Calculated properties

Formula  Space group  Case  observed  Functional  Remark  Result
A-type gadolinium sesquioxide  -  +0.5% biaxial strain in the (10-10) plane  -  SOGGA11  -  magnetic moment 2.80 μB/atom
Al3Ga2InAs6  P3m1  -  -  DFT-HSE06  -  calculated min. direct gap 1.391 eV
Co2MnTi  P4/mmm  -  -  DFT-PBEsol  -  volume 11.9 A^3/atom
Zn2Ru4VNb  P4/mmm  -1% uniaxial strain along [110]  -  DFT-r2SCAN  -  near-Fermi-level density of states (DOS, window half-width ≈ 0.2 eV) 0.570 states/eV per atom; energy relative to the unstrained structure 1.469 meV/atom; uniaxial stress (tension positive) -3.091 GPa
CuSc2Hf  P4/mmm  -  -  DFT-PBEsol  doubtful  average electron speed at the Fermi level 2.740 10⁵ m/s
CsGeO  I4/mmm  -  -  DFT (LDA)  -  near-Fermi-level density of states (DOS, window half-width ≈ 0.2 eV) 0.244 states/eV per atom
Hf3VFe4  P4/mmm  -  -  SevenNet-l3i5 (machine-learned potential)  without LO-TO splitting  highest optical phonon frequency at Γ 263 cm⁻¹
CsPbBr3  P4/mbm  -1% uniaxial strain along [001]  -  DFT-PBEsol  -  effective mass of electrons 0.21 m_e
Cd3SbBr3  Pm-3m  -1.2% biaxial strain in the (111) plane  -  DFT-PBEsol  -  near-Fermi-level density of states (DOS, window half-width ≈ 0.2 eV) 0.173 states/eV per atom; energy relative to the unstrained structure 1.599 meV/atom; average in-plane stress (tensile positive) -0.703 GPa
magnesium carbodiimide  R-3m  -3% uniaxial strain along [0001], other dimensions held  -  DFT-r2SCAN  -  hole conductivity effective mass (directional harmonic mean) 1.132 m_e; energy relative to the unstrained structure 12.63 meV/atom; uniaxial stress (tension positive) -12.61 GPa
BiSnIn2Zr12  Fm-3  -  -  PET-MAD-S 1.6 (machine-learned potential)  -  lowest ω_opt(Γ) (< 0 if imaginary) 84.72 cm⁻¹
K2NiF4-type Ca2SiO4  I4/mmm  at 8 GPa  Ca2SiO4 (P21/c) at ambient pressure: volume = 12.36 Å³/atom (diffraction)  rMS-RPBEl  -  volume 10.5 A^3/atom
Pt2NiCo2  R3m  -  -  DFT-HSE06  -  volume 13.6 A^3/atom
SeO2  P212121  at 3 GPa  SeO2 (P42/mbc) at ambient pressure: volume = 14.65 Å³/atom (173 K, diffraction)  rev-vdW-DF2  -  volume 13.1 A^3/atom
ZnCdHg4S2Se4  Cm  +4.5% biaxial strain in the (100) plane, other dimensions held  -  WC  -  calculated VBM–CBM gap 0.00 eV
C4H4I2ZnN2  Imma  at 3 GPa  -  HSE06+D3(BJ)  -  calculated min. direct gap 2.378 eV; hole conductivity effective mass (directional harmonic mean) 0.500 m_e